PBE predicts that CrNa2Cl4 (space group P2_1/c) has a volume of 23.5 Å³ per atom. Measurements on it find a volume of 22.69 Å³/atom (diffraction).

PBE gives α-ThSi2-type CaSi2 a bulk modulus of 60 GPa.